| Formula | Symmetry | System | Method | Remark | Result | measured |
|---|---|---|---|---|---|---|
| MnSe | P$\bar{3}$m1 | (0001) in-plane biaxial strain of -1% | r2SCAN+rVV10 | - | largest spin moment on one atom 4.258 μB; median energy of the optical transitions 5.298 eV; energy relative to the unstrained cell 1.042 meV/atom; mean in-plane stress, positive in tension -0.763 GPa | - |
| RaMoF$_{6}$ | R$\bar{3}$m | - | PBEsol+SOC | - | largest spin moment on one atom 1.665 μB; largest orbital moment on one atom, in size 0.405 μB | - |
| Rb$_{2}$VCl$_{2}$Br$_{4}$ | I4/mmm | all spins aligned parallel | HSE06 | - | largest spin moment on one atom 1.049 μB | - |
| ScMn$_{2}$ | Fd$\bar{3}$m | - | LDA (VWN) | doubtful | largest spin moment on one atom 0.000 μB | - |
| Ce$_{6}$IrO$_{12}$ | R$\bar{3}$ | - | EV93 | - | largest spin moment on one atom 0.517 μB | - |
| Sm$_{2}$CrMoO$_{8}$ | I$\bar{4}$m2 | - | HISS | - | largest spin moment on one atom 4.920 μB | - |
| Sr$_{3}$CoVO$_{6}$ | R$\bar{3}$c | - | r²SCAN | - | largest spin moment on one atom 2.360 μB | - |
| Li$_{2}$RuBr$_{6}$ | R$\bar{3}$ | - | revTPSS | - | largest spin moment on one atom 1.392 μB | - |
| FeCoAl$_{4}$O$_{8}$ | F$\bar{4}$3m | - | HSE06 | not the ground state | largest spin moment on one atom 3.629 μB | - |
| MgAg$_{2}$MnO$_{4}$ | P2/m | - | N12 | - | largest spin moment on one atom 2.658 μB | - |
| MnNb$_{2}$Se$_{6}$ | C2/m | - | HISS | not the ground state | largest spin moment on one atom 3.871 μB | - |
| CrO | P4$_{2}$/mmc | (001) in-plane biaxial strain of -2.4% | HSE06 | - | largest spin moment on one atom 3.388 μB | - |
| VBr$_{3}$ | C2/m | opposite spins on successive (001) layers | rVV10 | - | largest spin moment on one atom 1.897 μB; energy relative to the ferromagnetic start 7.99 meV per V atom | - |
| FeBr$_{3}$ | R$\bar{3}$ | under 0.5 GPa | LDA | - | largest spin moment on one atom 3.748 μB | FeBr3 (R-3) at ambient pressure: ordered moment = 4.9 μB (single crystal, for Fe, 4.8 K, single-crystal neutron diffraction) |
| NiB2SiO6 | R-3 | - | AM05+SOC | - | largest spin moment on one atom 1.586 μB; largest orbital moment on one atom, in size 0.143 μB | - |
| ReTe$_{2}$Cl$_{12}$ | P$\bar{1}$ | -1.2% [001] uniaxial strain | LDA | - | largest spin moment on one atom 1.931 μB | - |